Calculated properties

r2SCANh predicts that Mg2CdZn2Se5 in I-4m2, no. 119 has a calculated electronic band gap of 2.7 eV.
PET-OMAD-S+D3(BJ) (machine-learned potential) predicts that 2H-barium nickelate (under biaxial strain of +2% in the (11-20) plane) has an E_strain of 6.469 meV atom⁻¹ and a half-trace of the in-plane stress tensor (compression negative) of 4.002 GPa.
DFT-PBEsol gives ilmenite CdSnO3 in R-3 a formation energy per atom of -1.5 eV atom⁻¹.
DFT-HSE06 gives Cd2Hg2ZnSe3S2 in Cm, no. 8 (+2% biaxial strain parallel to (100), zero out-of-plane strain) a calculated min. direct gap of 0.928 eV, an E_strain of 7.457 meV atom⁻¹ and a half-trace of the in-plane stress tensor (compression negative) of 2.322 GPa.
DFT-r2SCAN gives HgZn3Se3Te in R3m, no. 160 a formation energy per atom of -0.6 eV atom⁻¹.
DFT (LDA) gives MoOBr2 in C2/m (+1.2% biaxial strain in the (100) plane) an average DOS within approximately ±0.2 eV of the Fermi level of 0.385 states/eV per atom, an E_strain of 5.498 meV atom⁻¹ and a half-trace of the in-plane stress tensor (compression negative) of 3.425 GPa.
In the lab, unstrained Mn2CoIn (F-43m) shows a saturation moment per atom of 0.475 μB (polycrystal, 5 K, SQUID). DFT-PBEsol gives Mn2CoIn in F-43m, no. 216 (under biaxial strain of -1.2% in the (001) plane) (remark: doubtful) a net magnetic moment μ of 0.5 μB per atom.
DFT-HSE06 predicts that HfCoIn5 in P4/mmm, no. 123 has a volume of 21 Å^3/atom.
When HgO (Pnma) is measured, the band gap is 2.19 eV (powder, photoconductivity). DD-PBE0 gives cinnabar-type mercuric oxide a calculated electronic band gap of 2.8 eV.
rev-vdW-DF2 gives HgTcF6 in C2/m, no. 12 (remark: doubtful: the average over energy may be far from the value at the Fermi level itself, and can even change the other way) an average DOS within approximately ±0.2 eV of the Fermi level of 1.461 states/eV per atom.
rVV10 predicts that HfSnPt2S8 in P2/m, no. 10 (under biaxial strain of -2% in the (001) plane) has an average DOS within approximately ±0.4 eV of the Fermi level of 0.225 states/eV per atom, an E_strain of 8.881 meV atom⁻¹ and a half-trace of the in-plane stress tensor (compression negative) of -3.346 GPa.
DFT-HSE06 gives Pd2TeSe6 in P-31m, no. 162 a calculated electronic band gap of 0.0 eV.
DFT-r2SCAN predicts that W2NbAl5 in I4/mmm (on the lattice of Ti2NbAl5) has an average nearest-neighbor distance ⟨dNN⟩ of 2.779 Å and an average W-site bond length (12 nearest neighbors) of 2.802 Å.
HSE12s predicts that NaBeAs in P63/mmc, no. 194 has a calculated electronic band gap of 2.0 eV.
DFT-HSE06 gives Ce4CuPt3In2 in Amm2, no. 38 a volume of 22 Å^3/atom.
r2SCAN+D3(BJ) predicts that TiPtTe4 in P2/m (at 1.5 GPa) has an average DOS within approximately ±0.2 eV of the Fermi level of 0.511 states/eV per atom.
r2SCAN-L predicts that Cu3BiTe4 in P-43m, no. 215 has a calculated electronic band gap of 0.0 eV.
TASK predicts that ordered Rb0.5Li1.5S in C2/m, no. 12 (under biaxial strain of +2.25% in the (100) plane) has a calculated electronic band gap of 5.5 eV.
DFT-PBEsol gives VMoPt8 in P4/m, no. 83 a C33 of 412.1 GPa, a C44 of 152.1 GPa, a Poisson's ratio νH in the Hill approximation of 0.320, a longitudinal wave speed cL in a polycrystal of 4.825 km s⁻¹, a transverse wave speed cT in a polycrystalline solid of 2.480 km s⁻¹ and a Debye temperature derived from elastic moduli of 337.3 K.
PET-OMat-S (machine-learned potential) gives HfNbLiCuSn4 in Pmm2, no. 25 a formation energy per atom of -0.2 eV atom⁻¹.
r2SCAN+D3(BJ) gives GaAlNBi in Pmn21, no. 31 a formation energy per atom of -0.2 eV atom⁻¹.
DFT-PBEsol predicts that Ca2ScAg4Ge3 in P-4m2, no. 115 (using the Ca2ScPd4Ge3 cell parameters) has a C33 of 167.6 GPa, a C44 of 17.53 GPa, a Poisson's ratio νH in the Hill approximation of 0.398, a longitudinal wave speed cL in a polycrystal of 4.567 km s⁻¹, a transverse wave speed cT in a polycrystalline solid of 1.883 km s⁻¹ and a Debye temperature derived from elastic moduli of 238.2 K.
DFT-HSE06 predicts that La4SnPbO10 in P2/m, no. 10 has a volume of 14 Å^3/atom.
evGW@r2SCAN predicts that InSH in Pm, no. 6 has a calculated min. direct gap of 3.447 eV.
r2SCAN+D3(BJ) predicts that ordered WSe1.25S0.75 in Cm, no. 8 (remark: doubtful) has a conduction-band effective mass of 0.51 m₀.
DFT-PBEsol gives Rh5Ni in Cmmm a compression modulus of 282 GPa.
HSE06+D3(BJ) predicts that C21H12OSe2 in P2/c, no. 13 (remark: doubtful: the cells may differ in a second way, such as a distortion that only some of them made, so their differences needn't come from the stated change) has a calculated min. direct gap of 1.786 eV.
SCAN gives InB7P6As2 in P3m1, no. 156 (under biaxial strain of -0.8% in the (0001) plane) an average DOS within approximately ±0.4 eV of the Fermi level of 0.101 states/eV per atom.
CHGNet 0.3.0 (machine-learned potential) predicts that PtNi in Pmmn, no. 59 (+2% [001] uniaxial strain, lateral dimensions fixed) has an E_strain of 3.743 meV atom⁻¹ and a uniaxial stress σ (positive in tension) of 4.441 GPa.
DFT-PBEsol gives Zr2WTi2C5 in R-3m, no. 166 (at a pressure of 4 GPa) an average DOS within approximately ±0.4 eV of the Fermi level of 0.256 states/eV per atom.
DFT-HSE06 gives Ag2ZnSiO4 in Pc, no. 7 (under biaxial strain of +1.5% in the (010) plane) a calculated min. direct gap of 2.356 eV.
DFT-PBEsol predicts that Li2HgSiSSe3 in P1 (P1 order with 50% unlike pairs) has a conduction-band effective mass of 0.18 m₀.